{"compound": "ScMo2N3", "space_group": "P63/mmc", "system": "(10-10) surface", "method": "r2SCAN", "E_surf [J m⁻²]": 1.36}
{"compound": "SrI2", "space_group": "Pnma", "method": "r2SCAN", "computed bandgap [eV]": 4.27}
{"compound": "trigonal As2O3 (arsenic trioxide)", "space_group": "P321", "system": "(0001) surface", "method": "r2SCAN+rVV10", "remark": "perhaps lowered by a distortion", "E_surf [J m⁻²]": 0.10}
{"compound": "rhombohedral Hg4InAsSe4", "space_group": "R3m", "method": "r2SCAN+rVV10", "mass per unit volume [g/cm3]": 7.48, "energy above the convex hull of competing phases [meV/atom]": 77, "atomisation energy per atom [eV/atom]": 2.17, "DOS(E_F) [per eV per atom]": 0.09}
{"compound": "monoclinic MgMn2N2", "space_group": "C2/m", "method": "r2SCAN", "formation enthalpy [eV/atom]": -0.70}
{"compound": "tetragonal La2WO5", "space_group": "I4/m", "method": "r2SCAN", "volume per atom [Å^3/atom]": 15.3}
{"compound": "orthorhombic YMoO3", "space_group": "Pnma", "system": "(100) surface", "method": "r2SCAN+U", "E_surf [J m⁻²]": 1.65}
{"compound": "rhombohedral Zr7C2", "space_group": "R3m", "method": "r2SCAN", "mass per unit volume [g/cm3]": 6.25, "energy above the convex hull of competing phases [meV/atom]": 20, "atomisation energy per atom [eV/atom]": 6.59, "DOS(E_F) [per eV per atom]": 0.47}
{"compound": "cubic Y2WN4", "space_group": "Fd-3m", "method": "HSE06", "computed bandgap [eV]": 1.89}
{"compound": "orthorhombic NaBi2SbO6", "space_group": "Pbcn", "method": "r2SCAN+rVV10", "computed direct band gap [eV]": 3.45}
{"compound": "SrGe2O4", "space_group": "P-1", "method": "r2SCAN", "computed bandgap [eV]": 3.17}
{"compound": "tetragonal Ca2Pd5Au2Bi", "space_group": "P4/mbm", "method": "r2SCAN+DMFT at 600 K with a fixed double counting, paramagnetic", "DMFT spectral gap in the paramagnetic state [eV]": 0.0, "DMFT mass enhancement": 1.01, "electronic specific heat coefficient γ per formula unit from dynamical mean-field theory [mJ/(mol K²)]": 5.2, "largest instantaneous local magnetic moment along one axis from DMFT [μB]": 0.54, "largest screened local moment along one axis from paramagnetic DMFT [μB]": 0.01}
{"compound": "A15 Nb3Al", "space_group": "Pm-3n", "system": "(111) surface", "method": "PBEsol", "E_vac − E_F [eV]": 3.91}
{"compound": "orthorhombic CuSiO3 (copper metasilicate)", "space_group": "Pmma", "method": "r2SCAN+U+rVV10", "largest atomic magnetic moment [μB]": 0.74, "saturation magnetic polarisation J_s [T]": 0.00, "energy advantage of parallel spin alignment over the best alternative arrangement [meV per magnetic atom]": -2}
{"compound": "hexagonal Ni2Mo3O8", "space_group": "P63mc", "system": "(10-12) surface", "method": "r2SCAN", "remark": "may be polar", "E_surf [J m⁻²]": 1.36}
{"compound": "Zn2In2S5", "space_group": "P3m1", "method": "r2SCAN+rVV10", "volume per atom [Å^3/atom]": 21.8, "experiment": "Zn2In2S5 (R3m): volume = 22.00 Å³/atom (diffraction)"}
{"compound": "tetragonal BaMn2N2", "space_group": "I4/mmm", "system": "transition: Néel", "method": "HSE06 fit to orders", "molecular-field Néel point (HSE06 fit to ordered spin states) [K]": 3048, "Curie-Weiss temperature from HSE06 energy mapping [K]": -5015}
{"compound": "orthorhombic LaV2Cu2", "space_group": "Pmmm", "method": "r2SCAN", "mass per unit volume [g/cm3]": 6.63, "energy above the convex hull of competing phases [meV/atom]": 108, "atomisation energy per atom [eV/atom]": 4.22, "DOS(E_F) [per eV per atom]": 0.76}
{"compound": "monoclinic ZrWO5", "space_group": "Cc", "method": "r2SCAN+rVV10", "volume per atom [Å^3/atom]": 12.2}
{"compound": "tetragonal BaB2C2", "space_group": "I4/mcm", "method": "the RPA on formation and cohesion (on r2SCAN's orbitals)", "formation energy E_f at the RPA level [eV/atom]": -0.33, "E_coh (RPA) [eV/atom]": 5.76}
{"compound": "monoclinic NbV2O6", "space_group": "C2/m", "method": "r2SCAN+U", "largest atomic magnetic moment [μB]": 1.46, "energy advantage of parallel spin alignment over the best alternative arrangement [meV per magnetic atom]": -5}
{"compound": "monoclinic Nb5Ru4B", "space_group": "P2/m", "method": "r2SCAN", "mass per unit volume [g/cm3]": 9.81, "energy above the convex hull of competing phases [meV/atom]": 41, "atomisation energy per atom [eV/atom]": 6.73, "DOS(E_F) [per eV per atom]": 0.64}
{"compound": "orthorhombic BaPdAl2O5", "space_group": "Cmcm", "method": "r2SCAN", "formation enthalpy [eV/atom]": -2.64}
{"compound": "BaMgSe2", "space_group": "Pnma", "system": "(100) surface", "method": "r2SCAN+rVV10", "E_surf [J m⁻²]": 0.73}
{"compound": "tetragonal K2V3O8", "space_group": "P4bm", "method": "HSE06", "computed direct band gap [eV]": 3.12, "mass per unit volume [g/cm3]": 2.79, "experiment": "optical gap = 0.5 eV (in the basal plane, ab-plane reflectance with Kramers-Kronig analysis)"}
{"compound": "K2CoN", "space_group": "I4/mcm", "method": "r2SCAN", "volume per atom [Å^3/atom]": 27.4}
{"compound": "tetragonal La3Cr2N6", "space_group": "I4/mmm", "method": "PBEsol", "B_0 [GPa]": 177}
{"compound": "monoclinic CrRuO4", "space_group": "C2/m", "method": "r2SCAN+U", "formation enthalpy [eV/atom]": -1.70}
{"compound": "monoclinic Zr2P4O11F6", "space_group": "C2/m", "method": "r2SCAN+rVV10", "net spin moment [μB per atom]": 0.00}
{"compound": "orthorhombic AuHgAs", "space_group": "Imma", "method": "r2SCAN+rVV10", "volume per atom [Å^3/atom]": 22.4}
{"compound": "triclinic ZnFeF5", "space_group": "P-1", "method": "r2SCAN+U", "formation enthalpy [eV/atom]": -2.57}
{"compound": "Er2LuC2", "space_group": "I41/amd", "method": "r2SCAN", "mass per unit volume [g/cm3]": 9.12, "energy above the convex hull of competing phases [meV/atom]": 57, "DOS(E_F) [per eV per atom]": 0.37}